Simulation summary

CoAl7 in Pmmm (+1.5% biaxial strain in the (001) plane) was studied in DFT-PBEsol, where its cell parameter a equals 2.847 Å, its b equals 3.849 Å, its length of lattice vector c equals 10.95 Å, its density equals 3.429 g/cm³, its ⟨dNN⟩ equals 2.626 Å and its d_min(Al–first shell) equals 2.463 Å.
Within DFT-PBE, TiMoCN in R3m is found to have a cell parameter a of 3.041 Å, a length of lattice vector c of 15.09 Å, a density of 6.998 g/cm³ and a ⟨dNN⟩ of 2.128 Å.
In experiments on unstrained MgTe (wurtzite (B4), P63mc), a = 4.53, c = 7.36 Å. In experiments on unstrained MgTe (wurtzite, P63mc), the density is 3.86 g/cm³ (calculated density). wurtzite MgTe in P6₃mc (-2.4% biaxial strain in the (0001) plane) was studied in DFT-PBEsol, where its cell parameter a equals 4.453 Å, its length of lattice vector c equals 7.578 Å, its density equals 3.878 g/cm³, its ⟨dNN⟩ equals 2.760 Å, its d_min(Mg–first shell) equals 2.760 Å and its longest center-to-vertex distance in the Mg coordination polyhedron equals 2.784 Å.
Experimentally, unstrained C (phase not stated) has a density of 2250 kg/m³ (293 K, not diamond). 4H-C (+0.8% uniaxial strain along [0001]) was studied in DFT-PBEsol, where its cell parameter a equals 2.507 Å, its length of lattice vector c equals 8.337 Å, its density equals 3.517 g/cm³, its ⟨dNN⟩ equals 1.539 Å, its d_min(C–first shell) equals 1.539 Å and its longest center-to-vertex distance in the C coordination polyhedron equals 1.574 Å.
When BaVSe3 (P63/mmc) is measured, a = 6.999, c = 5.862 Å (295 K). Within DFT-PBE, hexagonal BaVSe₃ in P6₃/mmc is found to have a cell parameter a of 7.016 Å, a length of lattice vector c of 6.003 Å, a density of 5.518 g/cm³, a ⟨dNN⟩ of 2.719 Å, a d_min(Ba–first shell) of 3.508 Å and a longest center-to-vertex distance in the Ba coordination polyhedron of 3.620 Å.
Within DFT-PBEsol, Ta₅Nb₂Ru₇ in P4/mmm (+3% biaxial strain in the (001) plane) is found to have a cell parameter a of 3.113 Å, a length of lattice vector c of 22.96 Å, a density of 13.42 g/cm³, a ⟨dNN⟩ of 2.700 Å, a d_min(Ta–first shell) of 2.641 Å and a longest center-to-vertex distance in the Ta coordination polyhedron of 3.298 Å.
ordered CoGe₀.₂₅Si₀.₇₅ in R3 was studied in DFT-PBEsol, where its cell parameter a equals 6.254 Å, its length of lattice vector c equals 7.711 Å, its density equals 7.488 g/cm³ and its ⟨dNN⟩ equals 2.312 Å.
ordered Ta₀.₅Nb₀.₅P in Imm2 (+1.5% uniaxial strain along [010]) was studied in DFT-r2SCAN, where its cell parameter a equals 3.307 Å, its b equals 3.386 Å, its length of lattice vector c equals 11.38 Å, its density equals 8.752 g/cm³, its ⟨dNN⟩ equals 2.534 Å and its d_min(P–first shell) equals 2.530 Å.
Al₄HfZrC₅ in R3m (at 6 GPa) was studied in DFT (LDA), where its cell parameter a equals 3.273 Å, its length of lattice vector c equals 40.09 Å, its density equals 5.862 g/cm³, its ⟨dNN⟩ equals 2.048 Å, its d_min(Al–first shell) equals 1.909 Å and its longest center-to-vertex distance in the Al coordination polyhedron equals 2.135 Å.
Within DFT-PBEsol, Zr₂TaNb₂N₅ in R3m (-2.25% biaxial strain in the (0001) plane) is found to have a cell parameter a of 3.079 Å, a length of lattice vector c of 39.34 Å, a density of 9.551 g/cm³, a ⟨dNN⟩ of 2.192 Å, a d_min(Nb–first shell) of 2.181 Å and a longest center-to-vertex distance in the Nb coordination polyhedron of 2.223 Å.
Cd₃SbAs in Cmme (at 3 GPa) was studied in DFT-PBEsol, where its cell parameter a equals 7.658 Å, its b equals 10.20 Å, its length of lattice vector c equals 6.451 Å, its density equals 7.037 g/cm³, its ⟨dNN⟩ equals 2.704 Å and its d_min(Cd–first shell) equals 2.642 Å.
Sn2GeSi5 in Pm was studied in DFT-PBE, where its cell parameter a equals 5.821 Å, its b equals 4.090 Å, its length of lattice vector c equals 8.178 Å, its density equals 3.842 g/cm³, its ⟨dNN⟩ equals 2.427 Å and its conventional-cell β equals 90.06 degrees.
Within DFT-PBEsol, ScIn₂AlO₆ in R3 (-1.2% biaxial strain in the (0001) plane) is found to have a cell parameter a of 5.212 Å, a length of lattice vector c of 14.21 Å, a density of 5.923 g/cm³, a ⟨dNN⟩ of 1.979 Å, a d_min(In–first shell) of 2.091 Å and a longest center-to-vertex distance in the In coordination polyhedron of 2.266 Å.
Within PBE+D3(BJ), CdHgCl2Br2 in P21/m (-1.6% uniaxial strain along [010]) is found to have a cell parameter a of 6.889 Å, a b of 3.907 Å, a length of lattice vector c of 12.46 Å, a density of 5.455 g/cm³, a ⟨dNN⟩ of 2.718 Å and a d_min(Cd–first shell) of 2.657 Å.
When unstrained BaTiO3 (R3m) is measured, a = 5.655, c = 6.953 Å (diffraction). When unstrained BaTiO3 (perovskite, P4mm) is measured, the density is 6.02 g/cm³. rhombohedral BaTiO₃ in R3m (+1.2% biaxial strain in the (0001) plane) was studied in DFT-PBE, where its cell parameter a equals 5.794 Å, its length of lattice vector c equals 7.041 Å, its density equals 5.675 g/cm³, its ⟨dNN⟩ equals 2.056 Å, its d_min(Ba–first shell) equals 2.790 Å and its longest center-to-vertex distance in the Ba coordination polyhedron equals 2.980 Å.
Ti₂NiB₂ in Cmcm was studied in DFT-PBE, where its cell parameter a equals 3.260 Å, its b equals 9.777 Å and its length of lattice vector c equals 13.24 Å.
ordered Ta₁.₅Nb₁.₅Sn in Pmm2 (-1% uniaxial strain along [100]) was studied in DFT-PBEsol, where its cell parameter a equals 5.149 Å, its b equals 5.329 Å, its length of lattice vector c equals 5.278 Å, its density equals 12.14 g/cm³, its ⟨dNN⟩ equals 2.656 Å and its d_min(Nb–first shell) equals 2.536 Å.
Hf5Co9As7 in Amm2 was studied in DFT-PBE, where its cell parameter a equals 3.821 Å, its b equals 25.14 Å and its length of lattice vector c equals 6.289 Å.
Within r2SCAN+D3(BJ), Al₃B₅N₈ in Amm2 (at 2 GPa) is found to have a cell parameter a of 2.652 Å, a b of 13.04 Å, a length of lattice vector c of 9.510 Å, a density of 2.495 g/cm³, a ⟨dNN⟩ of 1.506 Å and a d_min(B–first shell) of 1.420 Å.
Within rev-vdW-DF2, Pt₃SSe₅ in P3m1 is found to have a cell parameter a of 3.752 Å, a length of lattice vector c of 14.85 Å, a density of 9.287 g/cm³ and a ⟨dNN⟩ of 2.514 Å.
Within DFT-PBE, HfZr2TiN4 in Pmm2 (+1% uniaxial strain along [100]) is found to have a cell parameter a of 3.161 Å, a b of 5.391 Å, a length of lattice vector c of 5.398 Å, a density of 8.391 g/cm³, a ⟨dNN⟩ of 2.227 Å and a d_min(Ti–first shell) of 2.198 Å.
Ga3ScO6 in Cm (-2.4% biaxial strain in the (001) plane) was studied in DFT-PBEsol, where its cell parameter a equals 12.24 Å, its b equals 3.035 Å, its length of lattice vector c equals 5.985 Å, its density equals 5.371 g/cm³, its ⟨dNN⟩ equals 1.871 Å and its d_min(Ga–first shell) equals 1.836 Å.
In the lab, CdGeAs2 (I-42d) shows a = 5.942 Å (chalcopyrite, X-ray diffraction) and a density of 5.6 g/cm³ (chalcopyrite, 298 K, crystalline). chalcopyrite CdGeAs₂ in I-42d was studied in DFT-PBEsol, where its cell parameter a equals 5.951 Å, its length of lattice vector c equals 11.32 Å, its density equals 5.547 g/cm³ and its ⟨dNN⟩ equals 2.494 Å.
Within PBE+D3(BJ), NbW₃S₈ in P-6m2 (at 1.5 GPa) is found to have a cell parameter a of 3.174 Å, a length of lattice vector c of 23.68 Å, a density of 7.239 g/cm³, a ⟨dNN⟩ of 2.415 Å, a d_min(W–first shell) of 2.408 Å and a longest center-to-vertex distance in the W coordination polyhedron of 2.409 Å.
CoIr₂ in P-3m1 was studied in DFT-PBEsol, where its cell parameter a equals 2.663 Å, its length of lattice vector c equals 6.355 Å, its density equals 18.87 g/cm³, its ⟨dNN⟩ equals 2.562 Å, its d_min(Co–first shell) equals 2.562 Å and its longest center-to-vertex distance in the Co coordination polyhedron equals 2.663 Å.
Within DFT-PBE, KSbN2O8 in R-3 (-3% biaxial strain in the (0001) plane) is found to have a cell parameter a of 4.473 Å, a length of lattice vector c of 24.84 Å, a density of 3.668 g/cm³, a ⟨dNN⟩ of 1.544 Å, a d_min(N–first shell) of 1.250 Å and a longest center-to-vertex distance in the N coordination polyhedron of 1.250 Å.
In the lab, Ge (diamond cubic, Fd-3m) at ambient pressure shows a density of 5.323 g/cm³ (293 K). In the lab, Ge (diamond, Fd-3m) at ambient pressure shows a = 5.658 Å (table headed low temperature). Within DFT (LDA), diamond-cubic Ge in Fd-3m (at 1.5 GPa) is found to have a cell parameter a of 5.594 Å, a density of 5.510 g/cm³ and a ⟨dNN⟩ of 2.422 Å.
Within DFT-PBEsol, NiPt in R-3m (no spin) is found to have a cell parameter a of 2.674 Å, a length of lattice vector c of 25.11 Å, a density of 16.26 g/cm³ and a ⟨dNN⟩ of 2.490 Å.
Experiment gives AgInSe2 (I-42d) a = 6.1, c = 11.68 Å (chalcopyrite) and a density of 5.81 g/cm³ (chalcopyrite, X-ray). Within DFT-r2SCAN, tetragonal AgInSe₂ is found to have a cell parameter a of 6.148 Å, a length of lattice vector c of 11.88 Å, a density of 5.630 g/cm³, a ⟨dNN⟩ of 2.621 Å and a smallest separation between any silver atom and another atom of 2.656 Å.
Within DFT-PBE, a nanosheet of YCl₃ is found to have a cell parameter a of 6.963 Å, a ⟨dNN⟩ of 2.656 Å, a thickness t measured between outermost atomic centres of 2.997 Å, a d_min(Cl–first shell) of 2.656 Å and a longest center-to-vertex distance in the Cl coordination polyhedron of 2.656 Å.
Within PBE+D3(BJ), PdNb₂S₃Se₃ in Cm (+1.6% uniaxial strain along [010]) is found to have a cell parameter a of 11.95 Å, a b of 3.332 Å, a length of lattice vector c of 10.04 Å, a density of 5.758 g/cm³, a ⟨dNN⟩ of 2.460 Å and a d_min(Se–first shell) of 2.449 Å.
RuAs₄ in P2₁/c was studied in DFT-PBE, where its cell parameter a equals 5.084 Å, its b equals 5.092 Å, its length of lattice vector c equals 7.570 Å, its density equals 6.892 g/cm³, its ⟨dNN⟩ equals 2.455 Å and its conventional-cell β equals 99.80 degrees.